Crystal; Symmetry; Case; Functional; Remark; Result; lab value
fergusonite YNbO4; C2/c; Ru substituting for Nb, 1 in 4; DFT-HSE06; doubtful; calculated widest DOS gap near the Fermi level EF 1.947 eV; undoped YNbO4 (C2/c): band gap = 4.4 eV (transmittance)
CeCuOTe; P4/nmm, #129; -; SOGGA; -; largest single-site spin moment (m_max) 0.890 μ_B; -
full-Heusler Co2GeMn; -; Be replacing Mn, 1 out of 8; DFT-r2SCAN; -; "electronic DOS in a window of about ±0.4 eV centered on the Fermi energy 0.448 states/eV per atom; spin polarization P close to the Fermi level 32.73 %; total spin moment ms of the cell 35.69 μ_B; largest single-site spin moment (m_max) 3.230 μ_B"; -
Mg3ScPt12; P4/mmm; neutral Mg-on-Pt antisite (site 5 of 5), 32-atom cell; DFT-r2SCAN; -; "average outward relaxation of the first-neighbor shell around the defect 0.026 angstrom; largest atomic shift in the host crystal 0.116 angstrom"; -
Ag2Ba2Se3; P-1, #2; neutral Ag vacancy defect (site 2 of 2), 28-atom supercell; DFT-r2SCAN; -; "average outward relaxation of the first-neighbor shell around the defect 0.023 angstrom; largest atomic shift in the host crystal 0.142 angstrom"; -
Ba2F6Ni; -; (0001) thin film, film thickness ~9 Å, plane indexed on the ordered lattice; rVV10; -; largest single-site spin moment (m_max) 1.660 μ_B; -
LiNOTi; Pmmn, #59; -; DFT-r2SCAN; -; "cell parameter a 2.962 angstrom; unit cell dimension b 4.058 angstrom; cell parameter along the c axis 6.041 angstrom"; -
(110) Mo2NbTa surface; P4/mmm, #123; 4.5 Å thick layer; optB88-vdW; -; WF 4.68 eV; -
Al3As5In3P; R3, #146; neutral P on the Al site (site 2 of 3), 24-atom simulation cell, with respect to the elemental phases; DFT-PBEsol; -; E_f 2.41 eV; -
Al12Mo2NbTi; I4/mmm, #139; neutral Al vacancy defect (next to 8 Al and 4 Mo), 32-atom simulation cell, with respect to the elemental phases; OFR2; doubtful: it includes the strain energy of another functional's geometry; E_f 0.97 eV; -
AlB3PSbAs2; Cm; -; DFT-r2SCAN; -; average volume per atom 16.5 A^3/atom; -
Br6CdMn2; C2/m, #12; -; rev-vdW-DF2; -; average volume per atom 27.5 A^3/atom; -
Hf3InN; Cmcm, #63; neutral In vacancy defect, 30-atom supercell; r²SCAN+D3(BJ)-ATM; -; electronic DOS in a window of about ±0.4 eV centered on the Fermi energy 0.514 states/eV per atom; -
(100) Br6Li2MnTl surface; P-1, #2; 15.6 Å thick layer; DFT-PBEsol; -; magnetic moment 0.40 μB per atom; -
M-type LuO4Ta; -; Cd replacing Ta, dopant: Cd, 25%; DFT-HSE06; -; "calculated widest DOS gap near the Fermi level EF 3.478 eV; calculated electronic gap between occupied and empty levels 0.515 eV; total spin moment ms of the cell 3 μ_B; largest single-site spin moment (m_max) 0.806 μ_B"; -
NiPd4; I4/mmm, #139; -; DFT-PBEsol; -; calculated energy band gap 0.00 eV; -
(100) Cd5STe4 surface; Imm2, #44; 4.5 Å thick layer; DFT-PBEsol; -; surface energy γ 0.24 J/m²; -
B2F8V; C2/m, #12; -; rMS-RPBEl; -; largest single-site spin moment (m_max) 2.738 μ_B; -
GaGePt; F-43m, #216; -; DFT-HSE06; -; "electronic DOS in a window of about ±0.2 eV centered on the Fermi energy 0.275 states/eV per atom; ⟨vF⟩ 11.25 10⁵ m/s"; -
Ac2MnNiO6; C2/m, #12; -; BEEF-vdW; -; "calculated widest DOS gap near the Fermi level EF 0.683 eV; calculated electronic gap between occupied and empty levels 0.683 eV"; -
TiRuZn; I4mm; neutral Zn vacancy, 27-atom cell, from the pure elements; r²SCAN+SOC; doubtful: it includes the strain energy of another functional's geometry; E_f 2.31 eV; -
Rb2NiBr5; I4mm; Ba substituting for Rb, 1 in 8; DFT-r2SCAN; -; "cell parameter a 7.531 angstrom; cell parameter along the c axis 9.720 angstrom; average distance from the dopant site to its 10 nearest neighbors 3.476 angstrom; atomic volume change ΔΩ/Ω0 0.110 %"; -
(110) Al4CoRh5 surface; P4/mmm, #123; 4.2 Å thick layer; DFT-PBEsol; -; "electronic DOS in a window of about ±0.2 eV centered on the Fermi energy 0.819 states/eV per atom; spin polarization P close to the Fermi level -30.80 %; largest single-site spin moment (m_max) 2.033 μ_B"; -
Al5As7Ga2; R3m, #160; neutral Al vacancy defect (site 4 of 5), 42-atom simulation cell, with respect to the elemental phases; vdW-DF3-opt1; doubtful: it includes the strain energy of another functional's geometry; E_f 3.91 eV; -